Ni<sub>3</sub>Pt<sub>6</sub>WMo<sub>2</sub> (Cmmm, No. 65) by EAM (force field) → Hill shear modulus 39.66 GPa, Hill Young's modulus E<sub>H</sub> 111.2 GPa, ω<sub>max</sub>(Γ) of the simulation cell 214.4 cm⁻¹, Poisson's ratio (Voigt–Reuss–Hill average) 0.402, polycrystalline longitudinal sound velocity 3.822 km s⁻¹, transverse sound velocity v<sub>t</sub> of the polycrystalline aggregate 1.544 km s⁻¹
OsRu8As6 (R-3) by SevenNet-0 (machine-learned potential) → Hill shear modulus 21.54 GPa, Hill Young's modulus E<sub>H</sub> 62.13 GPa, ω<sub>max</sub>(Γ) of the simulation cell 224.4 cm⁻¹, Ru<sub>3</sub>As<sub>2</sub>–Os<sub>3</sub>As<sub>2</sub> mixing energy (P-3m1 endmembers as reference) -4.953 meV atom⁻¹, Poisson's ratio (Voigt–Reuss–Hill average) 0.442, polycrystalline longitudinal sound velocity 4.530 km s⁻¹
Al<sub>4</sub>Mn<sub>5</sub>Ta (P4/mmm, No. 123) by DFT (r2SCAN) (remark: doubtful) → Hill shear modulus 50.46 GPa, Hill Young's modulus E<sub>H</sub> 128.7 GPa, C<sub>11</sub> 123.5 GPa, C<sub>12</sub> 105.1 GPa, C<sub>13</sub> 69.78 GPa, C<sub>33</sub> 128.1 GPa
AuCaSrP (Cm, No. 8) by DFT-PBEsol (remark: doubtful: it relaxed to a cell whose proportions differ from the given one's by over 8%) → Hill shear modulus 12.97 GPa, Hill Young's modulus E<sub>H</sub> 34.43 GPa, ω<sub>max</sub>(Γ) of the simulation cell 270.0 cm⁻¹, Sr<sub>2</sub>AuP–Ca<sub>2</sub>AuP mixing energy (R3m endmembers as reference) 10.68 meV atom⁻¹, Poisson's ratio (Voigt–Reuss–Hill average) 0.327, polycrystalline longitudinal sound velocity 3.093 km s⁻¹
Al<sub>2</sub>BaS<sub>2</sub>Se<sub>2</sub> (Cccm, No. 66) by PET-OMat-S (machine-learned potential) → Hill shear modulus 17.58 GPa, Hill Young's modulus E<sub>H</sub> 43.85 GPa, Poisson's ratio (Voigt–Reuss–Hill average) 0.247
ZrSiO<sub>4</sub> (I4<sub>1</sub>/amd, No. 141) by rigid-ion Morse (force field) → Hill shear modulus 118.3 GPa, Hill Young's modulus E<sub>H</sub> 307.2 GPa, C<sub>11</sub> 527.9 GPa, C<sub>12</sub> 113.2 GPa, C<sub>13</sub> 137.6 GPa, C<sub>33</sub> 460.3 GPa; vs experimental value: shear modulus 108.92 GPa (zircon, single crystal, 298 K, Hill average from single-crystal elastic constants, ultrasonic pulse), Young's modulus 206 GPa (zircon), C11 423.7 GPa (zircon, single crystal), C12 69.2 GPa (zircon), C13 149 GPa (zircon, single crystal, 298 K, nonmetamict), C33 500.4 GPa (zircon, 293 K, resonant ultrasound spectroscopy)
Ti6CoCu (I4/mmm) by PET-OMat-S (machine-learned potential) → Hill shear modulus 46.91 GPa, Hill Young's modulus E<sub>H</sub> 124.3 GPa, C<sub>11</sub> 168.9 GPa, C<sub>12</sub> 88.79 GPa, C<sub>13</sub> 102.2 GPa, C<sub>33</sub> 144.6 GPa
Pt<sub>8</sub>Fe<sub>2</sub>Mn (C2/m, No. 12) by MACE-MPA-0 (machine-learned potential) → Hill shear modulus 81.77 GPa, Hill Young's modulus E<sub>H</sub> 218.2 GPa, Poisson's ratio (Voigt–Reuss–Hill average) 0.334, polycrystalline longitudinal sound velocity 4.343 km s⁻¹, transverse sound velocity v<sub>t</sub> of the polycrystalline aggregate 2.167 km s⁻¹, Debye temperature from elastic wave velocities 293.7 K
AgCuAl2Te4 (I-42m) by PET-OMat-S (machine-learned potential) → Hill shear modulus 17.26 GPa, Hill Young's modulus E<sub>H</sub> 46.04 GPa, C<sub>11</sub> 60.03 GPa, C<sub>12</sub> 41.09 GPa, C<sub>13</sub> 37.75 GPa, C<sub>33</sub> 62.49 GPa
WNb<sub>8</sub> (I4/mmm, No. 139) by PET-OMAD-S (machine-learned potential) → Hill shear modulus 29.29 GPa, Hill Young's modulus E<sub>H</sub> 82.79 GPa, C<sub>11</sub> 215.2 GPa, C<sub>12</sub> 130.3 GPa, C<sub>13</sub> 130.7 GPa, C<sub>33</sub> 218.2 GPa
Ra<sub>3</sub>BaTe<sub>4</sub> (Pm-3m, No. 221) by hybrid DFT (HSE06) → Hill shear modulus 16.37 GPa, Hill Young's modulus E<sub>H</sub> 41.29 GPa, RaTe–BaTe mixing energy (Fm-3m endmembers as reference) 4.714 meV atom⁻¹, Poisson's ratio (Voigt–Reuss–Hill average) 0.261, polycrystalline longitudinal sound velocity 2.926 km s⁻¹, transverse sound velocity v<sub>t</sub> of the polycrystalline aggregate 1.664 km s⁻¹
TeSe<sub>5</sub> (C2, No. 5) by DFT-PBEsol → Hill shear modulus 19.97 GPa, Hill Young's modulus E<sub>H</sub> 49.62 GPa, Poisson's ratio (Voigt–Reuss–Hill average) 0.242, polycrystalline longitudinal sound velocity 3.197 km s⁻¹, transverse sound velocity v<sub>t</sub> of the polycrystalline aggregate 1.864 km s⁻¹